Calculated properties

Within r2SCAN, RbAg₃Se₂ (#12) is found to have a volume per atom of 25.1 Å3/atom. Experiment gives it a volume of 24.75 Å³/atom (diffraction).
Within rVV10, Ta₂WVS₈ (#25) is found to have a volume per atom of 19.3 Å3/atom.
InBiSe₂ (#160) was studied in HSE06, where its volume per atom equals 30.1 Å3/atom.
orthorhombic CaH₂ was studied in SevenNet-l3i5+D3(BJ) (machine-learned potential), where its volume per atom equals 11.4 Å3/atom. Experiment gives it a volume of 11.98 Å³/atom (diffraction).
Within MACE-MPA-0 (machine-learned potential), Ga₃Al₂N₂P₃ (#119) is found to have a volume per atom of 16.3 Å3/atom.
ordered K₀.₅Rb₀.₅SeO₄F (#1) was studied in PBEsol, where its volume per atom equals 16.9 Å3/atom.
CuTi2Si2 (C2/m) was studied in PBEsol, where its volume per atom equals 14.0 Å3/atom.
CaLa4Au5 (P4/mmm) was studied in r2SCAN, where its volume per atom equals 26.3 Å3/atom.